Calculated properties

ZrSeTe (space group I212121), +1% uniaxial strain along [010] by M06-2X => calculated bandgap energy 3.80 eV
Zr-Co-Ni-Bi compound Zr2CoNiBi2 (space group P-4m2) by r2SCAN => calculated bandgap energy 0.00 eV
Cs2 H1 I1 (space group P4/mbm), +1% biaxial strain in the (001) plane, other dimensions held by HSE06@PBE => calculated bandgap energy 3.82 eV
Ag1 Sc1 Se1 Te1 (space group P2/m) by PBEsol => calculated bandgap energy 0.00 eV
Mg2Al2Se5 (magnesium aluminum selenide) (space group P-3m1), at 2 GPa by HSE06+D3 => calculated bandgap energy 2.36 eV
Ca-Rh compound Ca8Rh (space group Fm-3m) by PBEsol => calculated bandgap energy 0.00 eV
Sc2O3 (scandium oxide) (space group Pbca), +3.6% biaxial strain in the (100) plane, other dimensions held by DD-r2SCANH => calculated bandgap energy 6.50 eV; vs expt.: unstrained Sc2O3 (cubic, Ia-3): band gap = 6.0 eV
HfSn2TiS8 (hafnium tin titanium sulfide) (space group C2/m), +2.4% biaxial strain in the (001) plane by HSE06 => calculated bandgap energy 0.79 eV
Ti-W-Mo-Al compound TiW2Mo4Al (space group R3m), R3m order with 75% unlike pairs by rMS-RPBEl => calculated bandgap energy 0.00 eV
Mg2 Pb2 S1 Se3 (space group P4mm) by M06-SX => calculated bandgap energy 1.70 eV
Ag1 Cu1 N4 P2 (space group I-4) by PBEsol => calculated bandgap energy 1.78 eV
B1 Ba1 F5 (space group Pmn21) by HSE03 => calculated bandgap energy 9.55 eV
PbSc2ZrO6 (lead scandium zirconium oxide) (space group R32) by HSE06 => calculated bandgap energy 3.52 eV
GeBiSbSe4 (space group Pm), Pm order with 67% unlike pairs by sX-LDA => calculated bandgap energy 0.34 eV
Bi2 Cl1 O4 Sc1 (space group P4/mmm) by HSE06 => calculated bandgap energy 2.68 eV
KHfS2 (potassium hafnium sulfide) (space group R-3m) by HSE06 => calculated bandgap energy 0.00 eV
Ag2 S5 Sb2 Se1 (space group Cm), at 1.5 GPa by HSE06 => calculated bandgap energy 0.00 eV
Mn-Ag compound MnAg2 (space group C2/m), +0.5% biaxial strain in the (010) plane by PBEsol => calculated bandgap energy 0.00 eV
wurtzite InAs, +2.25% shear strain between [0001] and [1-100] by TM (remark: doubtful: the gap is so narrow that the bands may be crossed or inverted) => calculated bandgap energy 0.06 eV; vs expt.: InAs (wurtzite, P63mc): band gap = 0.44 eV (nanostructure, 300 K, polarized photocurrent spectroscopy)
YCu2Si (yttrium copper silicide) (space group Cmcm) by PBEsol => calculated bandgap energy 0.00 eV
As4 S3 Te3 (space group Cm) by LDA => calculated bandgap energy 0.32 eV
SrBi2O4 (strontium bismuth oxide) (space group C2/m), -3% biaxial strain in the (100) plane by DSH => calculated bandgap energy 4.82 eV
Si (space group R-3m) by HISS+SOC (remark: doubtful: it relaxed to a cell whose proportions differ from the given one's by over 8%) => calculated bandgap energy 0.00 eV; vs expt.: Si (diamond-type): band gap = 1.1 eV (indirect)
KNbO3 (space group P4mm), +5.4% shear strain between [110] and [001] by r2SCAN0 => calculated bandgap energy 4.46 eV
Ru-Ni compound Ru4Ni5 (space group I4/mmm) by HSE06 => calculated bandgap energy 0.00 eV
Cd1 Hg4 Pb1 Se2 Te4 (space group C2) by GW (G0W0@PBEsol) => calculated bandgap energy 1.78 eV
As7 In8 Sb1 (space group P-4m2), +1.2% biaxial strain in the (001) plane by PBEsol => calculated bandgap energy 0.00 eV
CdZnS2 (space group P3m1), -2% biaxial strain in the (0001) plane by PBE0@PBE => calculated bandgap energy 3.05 eV
Cs4RbCuSb2 (cesium rubidium copper antimonide) (space group R-3m), -1% uniaxial strain along [1-100] by r2SCAN => calculated bandgap energy 1.07 eV
Ca-Cu-Au-Sn compound CaCuAuSn2 (space group P-1) by HSE06 => calculated bandgap energy 0.00 eV
beta-ZrSi (space group Cmcm), +2.25% uniaxial strain along [100] by HISS => calculated bandgap energy 0.00 eV; vs expt.: unstrained ZrSi (phase not stated): band gap = 0 eV (metallic, no gap)
Hf1 N2 Si1 Ti4 (space group P-6m2) by PBEsol => calculated bandgap energy 0.00 eV